formula	space group	method	result	measured
(112̄0) Mg₂PtCu₃ surface	#166	DFT-r2SCAN	surface formation energy 1.5 J/m²	-
MgTe	#216	DFT-HSE06	computed Eg^dir 3.28 eV; computed band gap including spin-orbit coupling 2.99 eV; mass density 3.73 g/cc; energy relative to the most stable decomposition products -505 meV/atom	band gap = 3.6 eV; MgTe (hexagonal, P63mc): density = 3.86 g/cm³